Calculated properties

When a neutral magnesium vacancy defect (site 3 of 3) in MgO2Zn (Pm, no. 6) (24-atom cell) is calculated with HSE06, the calculated widest gap near the Fermi level is 2.026 eV, the calculated gap between filled and empty levels is 0.517 eV, the net spin moment of the cell is 2 μB and the largest spin moment on one atom is 0.541 μB. In experiments on Mg0.5Zn0.5O (alloy), the band gap is 4.5 eV (film).
When RuRhAgAl (F-43m) is calculated with PBE, the density of states within about 0.4 eV of the Fermi level is 1.124 states/eV per atom.
We ran PBE on ZrO2 (zirconia) (Pca2_1, no. 29) and found that its density is 5.874 g/cm³, its mean distance to the nearest neighbour is 2.077 Å, its lattice constant a is 5.324 Å, its lattice constant b is 5.101 Å, its lattice constant c is 5.130 Å and its mean distance from Zr to its 7 nearest neighbours is 2.179 Å. Experimentally, it has a = 5.26, b = 5.068, c = 5.077 Å (diffraction, on the paper's own axes). Experimentally, ZrO2 (monoclinic, P21/c) has a density of 5.65 g/cm³.
When a neutral nitrogen vacancy defect (next to 2 Hf and 4 Ti) in HfN2Ti (P4/mmm, no. 123) (32-atom cell) is calculated with PBEsol, the density of states within about 0.4 eV of the Fermi level is 0.396 states/eV per atom.
When a (010)-oriented AuIn2Sn2 surface (Fmm2, no. 42) (7.3 Å film) is calculated with PET-OMAD-S (machine-learned potential) (remark: doubtful), the surface energy is 0.5 J/m2.
We ran PBEsol on a sheet of TiPBr (remark: doubtful) and found that its electron affinity is 4.0 eV.
When a neutral magnesium self-interstitial in MgSSeZn (P3m1, no. 156) (48-atom cell) is calculated with PBEsol, the net spin moment of the cell is 0.090 μB and the largest spin moment on one atom is 0.021 μB.
We ran PBE+D3(BJ) on a substitutional arsenic impurity at the tellurium site (next to 3 Hf) in Hf2Se3Te3Zr (Cm, no. 8) (11.1% As) (remark: doubtful: the average over energy may be far from the value at the Fermi level itself, and can even change the other way) and found that its density of states within about 0.4 eV of the Fermi level is 0.241 states/eV per atom.